Calculated properties

At the HSE level, Au1 Br4 Tl1 (C2/m) shows a calculated band gap of 1.05 eV.

At the LDA against the same structure level, As1 Cd1 K1 (P6_3/mmc) (compare: structure) shows a LDA energy relative to the lower-energy structure reported for its trial of 38 meV atom⁻¹.

According to GGA-PBE, YNiZn (Pnma) has a G-modulus of 28.9 GPa and a Young's modulus of 78 GPa.

At the r²SCAN level, Cd2 H2 Pd1 Rh1 (P4/mmm) shows a bulk elastic modulus of 118 GPa.

At the r2SCAN+U level, perovskite RbUO3 shows a maximum local magnetic moment of 0.94 μ_B, a saturation magnetization of 0.00 T and a FM stabilisation energy against the most favourable competing order of -16 meV per magnetic atom. As measured, RbUO3 (Pm-3m) has an ordered moment of 0.2 μB (for U, roughly, at a low temperature, by neutron diffraction, on a powder).

According to HSEsol, Cs2RbI3 (P63/mcm) has a calculated band gap of 4.79 eV.

At the r2SCAN+D4 level, Cl6 O2 S2 (P2_1/c) shows a calculated minimum vertical gap between the valence and conduction bands of 3.22 eV.

At the r²SCAN level, Al1 F9 H3 Y1 (R3) shows a formation energy per atom of -3.04 eV atom⁻¹.

At the r2SCAN+U level, Fe1 Li1 Mo1 O4 (Imma) shows a magnetic moment of 0.43 μB/atom.

At the GGA-PBE level, Ge1 Ir1 Sc1 (Pnma) shows a magnetic moment of 0.00 μB/atom.

At the r²SCAN level, C1 O3 Pb1 (P2_12_12_1) shows a density of 5.39 g/cm3, a decomposition energy (negative if stable) of 47 meV atom⁻¹ and an E_coh of 5.24 eV atom⁻¹. When C1 O3 Pb1 (Pnma) is measured, the cohesive energy is 2358.3 kJ/mol, or 4.8884 eV per atom (298 K). When C1 O3 Pb1 (cerussite, Pnma) is measured, the density is 6.55 g/cm³.

At the r²SCAN level, Rh3 Si2 Y1 (Imma) shows a formation energy per atom of -1.13 eV atom⁻¹.